DFT results

* Mo₂YRbO₈ (Pbcn, no. 60): HSE calculated band gap 5.06 eV
* ZnTl₄Br₂Cl₄ (Pmn2₁, no. 31): HSE calculated band gap 3.29 eV
* alpha-sodium thioantimonate: G0W0 with spin-orbit coupling calculated band gap 3.86 eV
* BiLaO₂Cl₂ (P4/nmm, no. 129): r²SCAN calculated band gap 2.58 eV
* CuNaCsI₃ (Cmcm, no. 63): HSE calculated band gap 3.91 eV
* SrBaO₂ (R3̄m, no. 166): HSE calculated band gap 4.00 eV
* K3VS4 (Pnma): r²SCAN+rVV10 calculated band gap 1.84 eV
* BaAl2Te4 (I422): HSE calculated band gap 2.24 eV
* TeO₂ (tellurium dioxide) (P3₂21, no. 154): HSE calculated band gap 3.73 eV; vs experimental value: TeO2 (P41212): optical gap 3.5 eV
* NaLaTi₂O₆ (sodium lanthanum titanate) (R32, no. 155): r²SCAN calculated band gap 2.53 eV
* MgZnCl4 (I-4): HSE calculated band gap 6.01 eV
* Sr2SnI6 (R-3m): HSE calculated band gap 2.49 eV
* Ag₂GeMoO₆ (R3, no. 146): TASK calculated band gap 1.37 eV
* Er2Ge2O7 (C2/m): r²SCAN (remark: 4f levels left out) calculated band gap 4.64 eV
* BiYS₂I₂ (Pmm2, no. 25): HSE calculated band gap 2.48 eV
* TlVO₃ (thallium metavanadate) (R3̄, no. 148): HSE06+D3 calculated band gap 2.12 eV
* Sn₃NiNa₂K (Cmcm, no. 63): r²SCAN+rVV10 calculated band gap 0.00 eV
* SrCd2O3 (P-3m1): HSE calculated band gap 2.26 eV
* Ni₂BaSi (P6₃/mmc, no. 194): r²SCAN calculated band gap 0.00 eV
* SnCd₂Lu (P4/mmm, no. 123): r²SCAN+rVV10 calculated band gap 0.00 eV
* Li9Al3B16 (R-3m): r²SCAN calculated band gap 0.00 eV
* CdHgLi₂Sb₂ (P4̄m2, no. 115): r²SCANh calculated band gap 0.36 eV
* Be₃PtIr₃Os₂ (I4mm, no. 107): r²SCAN calculated band gap 0.00 eV
* PtBiCsO₃ (C2/m, no. 12): HSE calculated band gap 2.63 eV
* SnSrBaO₄ (I4mm, no. 107): HSE calculated band gap 4.51 eV
* ZrO₂ (zirconium dioxide) (P2₁/m, no. 11): r²SCAN calculated band gap 4.79 eV; vs experimental value: ZrO2 (P21/c): band gap 5.5 eV
* RhKAs (P4/nmm, no. 129): r²SCAN+rVV10 calculated band gap 0.00 eV
* Sr2GeC3H2 (P-3m1): r²SCAN calculated band gap 0.00 eV
* InLa₃S₆ (Pnn2, no. 34): HSE calculated band gap 1.82 eV
* CdSrS₂ (Pnma, no. 62): r²SCAN calculated band gap 2.21 eV
* K3Au3As2 (R-3m): HSE calculated band gap 1.39 eV
* InRbSi₂S₆ (I4/mcm, no. 140): DD-r²SCANH with spin-orbit coupling calculated band gap 5.11 eV